## langasite-type Ca3Ga3O14Si2Ta
LAK results
mean atomic volume: 12.6 Å³ per atom
experiment: volume = 12.35 Å³/atom (diffraction)

## B20 MnSi (P213, no. 198)
HSE06+D3 results
unit cell dimension a: 4.623 Å
experiment: a = 4.56 Å (B20, 298 K)

## rock-salt CeN
vdW-DF3-opt2 results
mean atomic volume: 15.9 Å³ per atom
experiment: volume = 15.73 Å³/atom (diffraction)

## PrAs (Fm-3m)
PBE results
E_f: -1.50 eV atom⁻¹
experiment: formation enthalpy = -73.4 kcal/mol (NaCl structure)

## Li2GeO3 (Cmc21)
vdW-DF2 results
isotropic modulus of rigidity: 42.5 GPa
orientation-averaged Young's modulus: 106 GPa
aggregate Poisson's ratio: 0.244
elastic constant C11: 126 GPa
elastic constant C12: 40.6 GPa
elastic constant C13: 40.3 GPa

## diaoyudaoite (Al11NaO17)
r2SCAN results
calculated energy band gap: 5.44 eV
experiment: band gap = 6.0 eV (β-alumina)

## Nb5Si3 (I4/mcm)
AM05 results
mean atomic volume: 15.8 Å³ per atom
experiment: volume = 16.03 Å³/atom (diffraction)

## 6H-Ba3O9Sb2Zn
BLYP results
remark: of the electrons alone, at long wavelengths
optical index n: 2.08
Δn: 0.0496